First-principles data

Experiment gives unstrained Rb2S (Fm-3m) a volume of 37.31 Å³/atom (diffraction).
Q: What does PBEsol give for antifluorite Rb2S (under uniaxial strain of +1.5% in the [001] direction)?
A: The cell volume per atom is 37.5 A^3/atom.

Measurements on Ge (Fd-3m) find a volume of 22.63 Å³/atom (298 K, diffraction).
Q: What does Tersoff (force field) give for hexagonal-diamond Ge?
A: The cell volume per atom is 22.6 A^3/atom.

Task: estimate the PBE result for trigonal MgBeSe2 [P3m1].
Answer: CBM effective mass 0.20 m0

Measurements on AlN (P63mc) find an electron mobility of 425 cm²/(V s), an electron mobility of 426 cm²/(V s) and a hole mobility of 14 cm²/(V s) (298 K).
Task: estimate the PBEsol on HSE06 bands + spin-orbit coupling result for AlN.
Answer: electron mobility (directional average, 300 K) 783.1 cm2/V·s, ab-plane electron mobility μ_e at T = 300 K 904.5 cm2/V·s, electron mobility along the c axis at 300 K 540.1 cm2/V·s, mean mobility of electrons parallel to the strained plane at T = 300 K 904.5 cm2/V·s, electron mobility μ_e normal to the strain plane at 300 K 540.1 cm2/V·s and μ_h (300 K, directional average) 69.36 cm2/V·s

In experiments on CaCN2 (R-3m), the volume is 14.54 Å³/atom (diffraction).
Q: What does LDA give for rhombohedral CaCN2 [R-3m]?
A: The cell volume per atom is 13.7 A^3/atom.

Experimentally, NaI (Fm-3m) has a longitudinal speed of sound of 2.731 km/s (NaCl structure, polycrystal, derived from elastic constants and density, VRH average), a transverse speed of sound of 1.518 km/s (NaCl structure, polycrystal, derived from elastic constants and density, VRH average) and a Debye temperature of 164 K (cubic, single crystal).
Q: What does PBE give for NaCl-type NaI?
A: The isotropic aggregate V_P is 2.728 km/s, the v_t (polycrystal) is 1.535 km/s and the Debye characteristic temperature from elastic data is 155.9 K.

Task: estimate the revPBE result for rhombohedral CsBrF6 [R-3] (remark: doubtful).
Answer: CBM effective mass 3.28 m0

When Ag (Fm-3m) at ambient pressure is measured, the volume is 16.87 Å³/atom (diffraction).
Task: estimate the PBEsol result for Ag (P = 1.5 GPa).
Answer: cell volume per atom 16.4 A^3/atom

Experiment gives ZnS (sphalerite, F-43m) at ambient pressure a band gap of 3.6 eV.
Q: What does PBE+D3 give for sphalerite (ZnS) (P = 4.5 GPa)?
A: The calculated E_g (direct) is 2.397 eV.

Measurements on GeTe (R3m) find a highest zone-centre phonon of 123 cm⁻¹ (rhombohedral, A1 mode, Raman).
Task: estimate the LDA result for α-GeTe [R3m] (remark: without LO-TO splitting).
Answer: ω_max(Γ) 122 cm^-1

In the lab, unstrained CdSe (P63mc) shows a hole mass of 0.6 m_e (density-of-states).
Task: estimate the PBE result for zinc-blende CdSe [F-43m] (+1% biaxial strain in the (001) plane).
Answer: reciprocal of the direction-averaged inverse hole effective mass 0.151 m0, energy relative to the unstrained structure 0.666 meV per atom and mean in-plane stress (negative in compression) 0.347 GPa

Q: What does SevenNet-l3i5 (machine-learned potential) give for hexagonal TiMoCo6 [P-6m2]?
A: The lowest optical-branch frequency at the BZ center (negative for an imaginary mode) is 78.57 cm^-1.